Computed values

LDA run on TiMo2ReS8 [P3m1] (remark: doubtful: it includes the strain energy of another functional's geometry) finished: formation energy per atom = -1.2 eV per atom
SevenNet-l3i5 (machine-learned potential) run on NbMoCN [P3m1] finished: formation energy per atom = -0.2 eV per atom
r²SCAN run on zinc-blende GaN [F-43m] finished: formation energy per atom = -0.6 eV per atom; vs expt.: GaN (P63mc): formation enthalpy -160 kJ/mol, or -0.81 eV/atom (298 K, thermochemical tables)
SevenNet-0 (machine-learned potential) run on Sn2Zn3O5 [R3m] finished: formation energy per atom = -1.2 eV per atom
PBE run on NaAuCl2 [P3m1] finished: formation energy per atom = -0.9 eV per atom
PBE run on Ca2ZrTiO6 (calcium zirconium titanium oxide) [#38] finished: formation energy per atom = -3.2 eV per atom
WC run on CuInW2O8 (copper indium tungsten oxide) [#3] (remark: doubtful: it includes the strain energy of another functional's geometry) finished: formation energy per atom = -1.8 eV per atom
vdW-DF-C09 run on nickel arsenic sulfide (NiAsS) [#71] finished: formation energy per atom = -0.2 eV per atom
MS2 run on Ru-Ni-Zn compound Ru2Ni3Zn [#123] (remark: doubtful: it includes the strain energy of another functional's geometry) finished: formation energy per atom = 0.0 eV per atom
SevenNet-0 (machine-learned potential) run on K5NaSe3 [P-62m] finished: formation energy per atom = -1.0 eV per atom
r²SCAN run on GeIn2S2Te2 [#44] finished: formation energy per atom = -0.3 eV per atom
PBEsol run on scheelite-type sodium lanthanum tungstate [#82] (remark: doubtful: it includes the strain energy of another functional's geometry) finished: formation energy per atom = -2.6 eV per atom